LaZrSbO6 in P312, #149
functional: HSE12s
calculated band gap: 5.45 eV

Nb3Au2 intermetallic in I4/mmm, #139, (110) slab, 9.5 Å film
functional: hybrid DFT (HSE06)
calculated band gap: 0.00 eV

vanadium iron aluminum silicide (VFe4AlSi2) in R-3m, #166
functional: HSE12s
calculated band gap: 1.24 eV

InAl2BAs4 in R3m, #160, (11-20) slab, 5.9 Å film
functional: hybrid DFT (HSE06)
calculated band gap: 0.58 eV

Bi2S3 in R-3c
functional: hybrid DFT (HSE06)
calculated band gap: 1.74 eV
experiment: Bi2S3 (phase not stated): band gap = 1.3 eV (direct, approximate)

TiTaNiAu intermetallic in P4mm, #99, (110) slab, 4.5 Å film
functional: HISS
calculated band gap: 0.00 eV

Ti2NbIn intermetallic in Fm-3m, #225, (110) slab, 4.6 Å film
functional: PBEsol+DMFT
calculated band gap: 0.00 eV

Sr2AuBi in Fm-3m, (110) surface, 8.3 Å film
functional: DFT (r2SCAN)
calculated band gap: 0.18 eV

Ti2GaGe3, (010) film, about 11 Å thick (on the ordered crystal's own axes)
functional: hybrid DFT (HSE06)
calculated band gap: 0.00 eV

Co2Ni intermetallic, (001)-oriented slab, about 10 Å thick ({100} on the underlying cubic axes)
functional: DFT (r2SCAN)
calculated band gap: 0.00 eV

cesium thallium niobium telluride (CsTl2NbTe4) in I-42m, #121, (100) slab, 8.2 Å film
functional: HISS
calculated band gap: 2.31 eV

HfS2Br2 in C2/m, sheet, 2 layers
functional: DFT (LDA)
calculated band gap: 1.58 eV

AgSn intermetallic in I4/m, #87
functional: HSE12s
calculated band gap: 0.00 eV

lead copper oxide (Pb2CuO3) in Immm, #71
functional: hybrid DFT (HSE06)
remark: doubtful: the cells may be in different spin or electronic states, so their differences needn't come from the stated change
calculated band gap: 0.00 eV

γ-Sn3N4
functional: M08-SO
calculated band gap: 4.20 eV
experiment: band gap = 1.6 eV (powder, soft X-ray absorption and emission spectroscopy)

MnFe2Ni2 intermetallic in R-3m, #166, (0001) slab, 12.0 Å film
functional: BEEF-vdW
calculated band gap: 0.00 eV